{"formula": "trigonal MgZn₃O₄", "sg": "P3m1", "case": "(112̄0) plane strained biaxially by -1%", "xc": "GGA-PBEsol", "volume [Å³/atom]": 11.8}
{"formula": "Cd2HfSnO6", "sg": "R3", "xc": "GGA-PBE", "hole mass (harmonic mean over directions) [m_e]": 1.520}
{"formula": "monoclinic Si₃Ge₃N₈", "sg": "Pm", "case": "(001) plane strained biaxially by +1%", "xc": "GGA-PBE", "longest distance from Ge to its first shell of neighbours [Å]": 1.876, "strain normal to the (001) plane [%]": -0.728}
{"formula": "cubic Al₃GaN₄", "sg": "Pm3̄m", "case": "under an applied pressure of 3 GPa", "xc": "HSE06@PBE", "calculated smallest direct gap [eV]": 3.348, "expt.": "Al0.75Ga0.25N (alloy, wurtzite, P63mc): band gap = 5.25 eV (film, 300 K, deep-UV photoluminescence)"}